First-principles data

We ran mBEEF on gallium(II) sulfide in R-3m (at 1 GPa) (remark: doubtful) and found that its electron effective mass is 0.54 electron masses.

We ran Stillinger-Weber (force field) on Hg3Zn2S5 in R3m (+2% biaxial strain in the (11-20) plane, other dimensions held) and found that its energy relative to the unstrained cell is 9.692 meV/atom and its mean in-plane stress, positive in tension is 3.171 GPa.

When Co4Ag3 in R-3m is calculated with GGA-PBEsol, the calculated band gap is 0.0 eV.

When Mo2NiPt in Pmm2 (at 4 GPa) is calculated with HSE, the volume is 14 Å³ per atom.

We ran SevenNet-l3i5 (machine-learned potential) on RuNb3CrN5 in Imm2 and found that its lowest optical phonon at the zone centre (negative if imaginary) is -161.1 cm⁻¹.

We ran SevenNet-0 (machine-learned potential) on Li2CdSi in Fm-3m and found that its elastic constant C11 is 36.12 GPa, its elastic constant C12 is 43.25 GPa and its elastic constant C44 is 37.00 GPa.

We ran GGA-PBE on Ba3Ni4Ge16 in I4/mmm and found that its lattice constant a is 6.369 Å and its lattice constant c is 23.03 Å.

When CoGeOS in P4/nmm is calculated with LDA (VWN), the density of states within about 0.2 eV of the Fermi level is 0.472 states/eV per atom.

We ran HSE on CoNiPt2 in P-6m2 and found that its formation energy is -0.3 eV per atom.

When SnGeS3 in P-31m is calculated with PET-OMat-S (machine-learned potential) (remark: doubtful: it includes the strain energy of another functional's geometry), the formation energy is -0.3 eV per atom.

We ran SCAN on FePt6Ni in P4/mmm (remark: doubtful) and found that its spin polarisation near the Fermi level is -14.41 %.

When Ti4AlN3 in P63/mmc (+3% biaxial strain in the (10-10) plane, other dimensions held) is calculated with r²SCAN, the energy relative to the unstrained cell is 29.93 meV/atom and the mean in-plane stress, positive in tension is 13.24 GPa.

We ran HSE on Ga4PAsSb2 in I-42m and found that its calculated band gap is 1.0 eV.

We ran vdW-DF2 on In3N2Sb in P31m (+1% uniaxial strain along [0001]) and found that its density of states within about 0.4 eV of the Fermi level is 0.234 states/eV per atom.

We ran SevenNet-0 (machine-learned potential) on BaMnO3 in P-3m1 (remark: not the ground state; without LO-TO splitting) and found that its highest zone-center phonon is 600 cm⁻¹. Experimentally, BaMnO3 (P63/mmc) has a highest zone-centre phonon of 653 cm⁻¹ (295 K, far-infrared ellipsometry).

We ran HSE06+D3 on carbon disulfide in P42/mnm (at 0.5 GPa) and found that its lowest optical phonon at the zone centre (negative if imaginary) is 46.78 cm⁻¹.

When TaNi5Al4 in P4/mmm is calculated with r²SCAN, the density of states within about 0.2 eV of the Fermi level is 0.543 states/eV per atom.

We ran r²SCAN on In3GaAl3P7 in R3m (-2% biaxial strain in the (0001) plane) and found that its hole mass (harmonic mean over directions) is 0.333 m_e, its energy relative to the unstrained cell is 10.18 meV/atom and its mean in-plane stress, positive in tension is -3.687 GPa.

When Li2SrGeSe4 in I-42m (at 2 GPa) is calculated with r²SCAN, the electron effective mass is 0.37 electron masses.

When Zn5HgSe3Te3 in P3m1 (+6.75% shear strain between [11-20] and [1-100]) is calculated with HSE, the calculated band gap is 1.0 eV.

When Y3TiSn2N2 in P3m1 is calculated with r2SCAN+SOC, the formation energy is -1.2 eV per atom.

When ZrGeO4 in P4/nbm (+1% biaxial strain in the (001) plane) is calculated with r2SCAN+D3(BJ), the volume is 10 Å³ per atom. As measured, unstrained ZrGeO4 (I41/a) has a volume of 10.41 Å³/atom (diffraction).

When tantalum disilicide in C2/m is calculated with PET-OMAD-S (machine-learned potential), the volume is 16 Å³ per atom. As measured, TaSi2 (P6422) has a volume of 14.47 Å³/atom (diffraction).

We ran r²SCAN on Sc8AsPBi6 in Immm (-1% biaxial strain in the (100) plane) and found that its density of states within about 0.4 eV of the Fermi level is 0.209 states/eV per atom, its energy relative to the unstrained cell is 2.270 meV/atom and its mean in-plane stress, positive in tension is -1.374 GPa.